DFT results

1. CuNb2O6 in P42/mnm: r2SCAN meta-GGA E$_{f}$ -2.4 eV atom⁻¹
2. Ti$_{2}$VO$_{5}$ in Cmcm: r2SCAN+U E$_{f}$ -3.0 eV atom⁻¹
3. Heusler Co2TiAl in Fm-3m: r2SCAN meta-GGA E$_{f}$ -0.6 eV atom⁻¹ [measured: formation enthalpy -220 kJ/mol (powder, 298 K, high-temperature direct synthesis calorimetry)]
4. Fe15O16 in P-1: r2SCAN+U E$_{f}$ -1.5 eV atom⁻¹
5. NiSn in P6$_{3}$/mmc: r2SCAN meta-GGA E$_{f}$ -0.2 eV atom⁻¹ [measured: NiSn (phase not stated): formation enthalpy -62.7 kJ/mol, or -0.325 eV/atom (298 K)]
6. VB$_{2}$O$_{4}$ in C2/c: r2SCAN+U E$_{f}$ -2.5 eV atom⁻¹
7. Pr$_{4}$AsS$_{3}$ in Pm-3m: r2SCAN+rVV10 E$_{f}$ -2.2 eV atom⁻¹
8. ScPS4 in I-4: r2SCAN+rVV10 E$_{f}$ -0.9 eV atom⁻¹
9. Cd$_{2}$OS in Pna2$_{1}$: r2SCAN+U E$_{f}$ -1.0 eV atom⁻¹
10. InGeTe$_{3}$ in R-3: r2SCAN+rVV10 E$_{f}$ -0.3 eV atom⁻¹
11. iron monoaluminide (FeAl) in P4/mmm: r2SCAN meta-GGA E$_{f}$ -0.3 eV atom⁻¹ [measured: FeAl (B2, Pm-3m): formation enthalpy -12.2 kcal/mol]
12. YMn6Sn6 in P6/mmm: r2SCAN meta-GGA E$_{f}$ -0.2 eV atom⁻¹
13. CuAlTeS in I2$_{1}$2$_{1}$2$_{1}$: r2SCAN+rVV10 E$_{f}$ -0.6 eV atom⁻¹
14. PrUN2 in R-3m: r2SCAN meta-GGA E$_{f}$ -1.6 eV atom⁻¹
15. BaCeAu4Ge4 in P4mm: r2SCAN meta-GGA E$_{f}$ -0.6 eV atom⁻¹
16. YFe$_{2}$Ga in Pmma: r2SCAN meta-GGA E$_{f}$ -0.3 eV atom⁻¹